crystal	symmetry	case	method	remark	result	observed
Sn2Mo2SSe7	P3m1	(11-20) in-plane biaxial strain of -1.6%	rev-vdW-DF2	-	length of lattice vector a 3.439 angstrom; c-axis lattice parameter 25.59 angstrom; mass density 6.343 g/cm^3; mean NN distance 2.629 angstrom; distance from molybdenum to the closest atom in its first coordination shell 2.458 angstrom; distance from Mo to its farthest first-shell neighbor 2.594 angstrom	-
LiNa2SbI6	P4/m	-	PET-MAD-S 1.6 (machine-learned potential)	-	enthalpy of formation -1.04 eV per atom	-
Sn2Zn3O5	R3m	-	r2SCAN	-	calculated electronic band gap 0.00 eV	-
15R-zinc sulfide	-	under 6 GPa pressure	PBE+D3(BJ)	-	V/N 18.2 Å³ per atom	ZnS (15-layer polytype, R3m) at ambient pressure: volume 19.85 Å³/atom (diffraction)
Ir3Ag2Cu	P3m1	-	PET-OMat-S (machine-learned potential)	-	enthalpy of formation 0.20 eV per atom	-
BiAlO3	R3m	-	GW (G0W0 from PBEsol)	-	calculated minimum vertical band gap 3.937 eV	-
Lu2Ge2O5	P-3m1	under 1.5 GPa pressure	HSE06@PBE	-	calculated minimum vertical band gap 1.868 eV	-
Cu2TeBr2	Pmmm	-	r²SCAN+D4	-	DOS near EF (about ±0.2 eV) 0.719 states/eV per atom	-
β-magnesium arsenide	P-3m1	(10-10) in-plane biaxial strain of -2%	PBE+D3(BJ)	-	mh* (harmonic average over directions) 0.161 m_e; energy difference ΔE with respect to the unstrained lattice 5.878 meV/atom; ⟨σ∥⟩ (tension positive) -1.938 GPa	-
Tl2MnGeTe4	I-42m	-	PBEsol	-	maximum local spin moment 4.057 Bohr magnetons	-
VSe2 (vanadium diselenide)	-	freestanding sheet, +1% equibiaxial in-plane strain	PBE	-	mean NN distance 2.516 angstrom; distance between the outermost atomic planes 3.183 angstrom; distance from vanadium to the closest atom in its first coordination shell 2.516 angstrom; distance from V to its farthest first-shell neighbor 2.516 angstrom	-
CdZnGa4O8	F-43m	(110) in-plane biaxial strain of -3.6%	SevenNet-l3i5 (machine-learned potential)	-	V/N 11.0 Å³ per atom	-
HfZr3O8	Pm	(001) in-plane biaxial strain of +1.2%	MACE-MPA-0+D3(BJ) (machine-learned potential)	-	V/N 12.2 Å³ per atom	-
Cd2STe	P-4m2	-	HSE06	-	calculated electronic band gap 1.43 eV	-
Na6AsPS4Se4	P1	(001) in-plane biaxial strain of -0.5%	HSE06@PBE	-	calculated minimum vertical band gap 1.943 eV	-
Fe3Co2Ni	Cmmm	-1.5% uniaxial strain along [010]	EAM (force field)	doubtful: it relaxed to a cell whose proportions differ from the given one's by over 8%	energy difference ΔE with respect to the unstrained lattice 1.111 meV/atom; longitudinal stress in uniaxial tension (+) or compression (−) -2.033 GPa	-
hexagonal lutetium oxide	-	-	HSE06@PBE	-	calculated minimum vertical band gap 5.473 eV	Lu2O3 (cubic, Ia-3): band gap 5.8 eV
CaCN2 (calcium cyanamide)	R-3m	-	PBEsol	-	V/N 14.3 Å³ per atom	volume 14.54 Å³/atom (diffraction)
MgN2	I4/mmm	-	PET-OMAD-S (machine-learned potential)	without LO-TO splitting	highest Γ-point phonon frequency 1488 cm⁻¹	-
Sr	Im-3m	-	PBEsol	-	V/N 50.9 Å³ per atom	Sr (Fm-3m): volume 56.32 Å³/atom (diffraction)
matlockite-type BaFI	-	under uniaxial strain of +0.8% in the [100] direction	HSE06@PBE	-	calculated electronic band gap 4.81 eV	-
Zn2SnHfO6	R3	-	PBE	-	V/N 11.8 Å³ per atom	-
zinc-blende gallium arsenide	-	(001) in-plane biaxial strain of -2%	PBEsol	-	calculated minimum vertical band gap 0.472 eV	unstrained GaAs (F-43m): band gap 1.35 eV (direct)
SnSb2Te4	-	sheet	HSE06@PBE	-	calculated electronic band gap 0.76 eV	-